Computed values

PBE+D3(BJ) run on Be2SbI (space group P3m1) finished: elastic constant C33 = 32.89 GPa, elastic constant C44 = 13.64 GPa, νH = 0.196
PBE run on erniggliite (Tl2As2SnS6) finished: elastic constant C33 = 21.32 GPa, elastic constant C44 = 6.98 GPa, νH = 0.288, longitudinal sound speed in the polycrystalline material = 2.846 km/s, speed of sound (shear waves, polycrystal) = 1.552 km/s, Debye temperature from elastic constants = 171.8 K
PBEsol run on AlGa2SbAs2 (space group I-4m2, no. 119) finished: elastic constant C33 = 95.04 GPa, elastic constant C44 = 46.06 GPa, νH = 0.257, Vickers hardness predicted by an empirical model = 5.560 GPa, longitudinal sound speed in the polycrystalline material = 4.782 km/s, speed of sound (shear waves, polycrystal) = 2.737 km/s
PBEsol run on lithium bismuthate (LiBiO3) (space group R-3c, no. 167) finished: elastic constant C33 = 167.9 GPa, elastic constant C44 = 79.64 GPa
LDA run on 2H-tungsten diselenide finished: elastic constant C33 = 52.97 GPa, elastic constant C44 = 21.20 GPa, νH = 0.188; vs expt.: WSe2 (2H, P63/mmc): C33 52.1 GPa (few layers, 300 K, Raman spectroscopy with linear chain analysis), C44 18.6 GPa (few layers, 300 K, Raman spectroscopy with linear chain analysis)
PBEsol run on In2ClBr (space group R-3m, no. 166) finished: elastic constant C33 = 22.73 GPa, elastic constant C44 = 13.08 GPa, νH = 0.381, longitudinal sound speed in the polycrystalline material = 2.579 km/s, speed of sound (shear waves, polycrystal) = 1.129 km/s, Debye temperature from elastic constants = 119.0 K
PBEsol run on gallium(III) oxide (Ga2O3) (space group R-3, no. 148), in the Al2O3 lattice finished: elastic constant C33 = 375.3 GPa, elastic constant C44 = 93.26 GPa, νH = 0.329, longitudinal sound speed in the polycrystalline material = 8.105 km/s, speed of sound (shear waves, polycrystal) = 4.088 km/s, Debye temperature from elastic constants = 656.1 K; vs expt.: unstrained Ga2O3 (C2/m): Debye temperature 738 K; unstrained Ga2O3 (β, C2/m): Poisson's ratio 0.295 (single crystal)
PBEsol run on AlGaCu2O4 (space group P-3m1, no. 164) finished: elastic constant C33 = 538.9 GPa, elastic constant C44 = 34.90 GPa
PBE+D3(BJ) run on AsScSeTe2 (space group R3m, no. 160) finished: elastic constant C33 = 82.90 GPa, elastic constant C44 = 46.73 GPa, νH = 0.228
PBE+D3(BJ) run on moncheite (platinum ditelluride) finished: elastic constant C33 = 79.35 GPa, elastic constant C44 = 45.27 GPa
LDA run on ScBiAl2O6 (space group P4/mmm) finished: elastic constant C33 = 392.3 GPa, elastic constant C44 = 133.2 GPa
rev-vdW-DF2 run on h-BN (space group P63/mmc) finished: elastic constant C33 = 36.20 GPa, elastic constant C44 = 3.93 GPa, νH = 0.226; vs expt.: C33 32 GPa (hexagonal), C44 2.52 GPa (hexagonal, pyrolytic), Poisson's ratio 0.23 (hexagonal)
PBE run on lithium osmate (LiOsO3) (space group R-3c, no. 167) finished: elastic constant C33 = 219.3 GPa, elastic constant C44 = 110.3 GPa
LDA run on TaGeC2 (space group P63mc, no. 186) finished: elastic constant C33 = 352.3 GPa, elastic constant C44 = 55.91 GPa
PBEsol run on zinc sulphide (ZnS) (space group P42/mnm, no. 136) finished: elastic constant C33 = 138.5 GPa, elastic constant C44 = 26.37 GPa, νH = 0.390; vs expt.: ZnS (F-43m): Poisson's ratio 0.32 (295 K, Voigt-Reuss-Hill average of measured elastic constants)
PBEsol run on LaLuO3 (space group P-3m1) finished: elastic constant C33 = 151.9 GPa, elastic constant C44 = 80.84 GPa, νH = 0.377, longitudinal sound speed in the polycrystalline material = 4.761 km/s, speed of sound (shear waves, polycrystal) = 2.113 km/s, Debye temperature from elastic constants = 294.5 K